Calculated properties

Within HSE06, Fe7Co (space group Fm-3m) is found to have a V/N of 12.6 Å³ per atom.
Fe₂YBaO₅ (space group P4/mmm, #123) was studied in HSE12s (remark: not the ground state), where its density of electronic states g(E) within roughly 0.2 eV on either side of the Fermi level equals 0.057 states/eV per atom, its electron spin polarization in an energy window around EF equals -100 % and its highest spin magnetic moment among all atomic sites equals 4.033 μB.
ordered Mg₀.₂₅Cd₀.₇₅O (space group Pmmm, #47) (+1.5% biaxial strain in the (001) plane) was studied in r2SCAN, where its V/N equals 12.5 Å³ per atom.
Sn₂VS₄Se₂ (space group Cm, #8) (no spin) was studied in rVV10, where its density of electronic states g(E) within roughly 0.4 eV on either side of the Fermi level equals 0.488 states/eV per atom and its energy relative to the ferromagnetically initialized configuration equals 40.31 meV per V atom.
Within PBEsol, Ni₄Nb₂TaHfSi₈ (space group I4mm, #107) (spins alternating (101) planes) is found to have a magnetic moment per atom of 0.00 μB per atom.
Within PET-MAD-S 1.6 (machine-learned potential), In₆PAs₅ (space group C222, #21) (+2% biaxial strain in the (100) plane) is found to have a V/N of 28.4 Å³ per atom.
Within HSE06, ScFeC2 (space group Amm2) (-0.8% biaxial strain in the (001) plane) is found to have a density of electronic states g(E) within roughly 0.2 eV on either side of the Fermi level of 0.260 states/eV per atom, an electron spin polarization in an energy window around EF of -46.24 % and a highest spin magnetic moment among all atomic sites of 1.990 μB.
Within WC, IrNaRbF₆ (space group P312, #149) is found to have a highest spin magnetic moment among all atomic sites of 0.700 μB.
Within MACE-MPA-0+D3(BJ) (machine-learned potential), Zn₂Ca₄N₂AsP (space group Pm, #6) is found to have a V/N of 18.3 Å³ per atom.
Within PBEsol, Al₆CuCo₅ (space group Cmmm, #65) is found to have a bulk modulus B0 of 178 GPa.
Within LDA, Mn₃U₂Si (space group P6₃/mmc, #194) (remark: doubtful) is found to have a V/N of 13.7 Å³ per atom.
Within r2SCAN, Mo₄Ta (space group C2/m, #12) is found to have a density of 11.65 g/cc, an average nearest-neighbor distance ⟨dNN⟩ of 2.725 Å, a lattice parameter a of 13.08 Å, a cell length b of 4.485 Å, a c lattice constant of 2.770 Å and a ∠(a, c) of the conventional cell of 98.00 °.
In the lab, AgGaTe2 (I-42d) shows a volume of 29.51 Å³/atom (diffraction). AgGaTe2 (space group P-4m2) was studied in r2SCAN, where its V/N equals 30.7 Å³ per atom.
Within GW (G₀W₀@r²SCAN), SnIBr₂ (space group C2/m, #12) (-3% biaxial strain in the (001) plane) is found to have a computed minimum vertical band gap of 4.278 eV.
When unstrained SnS (orthorhombic, Pnma) is measured, the smallest direct gap is 1.3 eV (bulk). Within HSE06, orthorhombic SnS (space group Pnma, #62) (-0.8% biaxial strain in the (001) plane) is found to have a computed minimum vertical band gap of 1.747 eV.
Within Stillinger-Weber (force field), Hg₄CdZnS₂Se₄ (space group Cm, #8) (+4.5% biaxial strain in the (100) plane) is found to have a V/N of 27.4 Å³ per atom.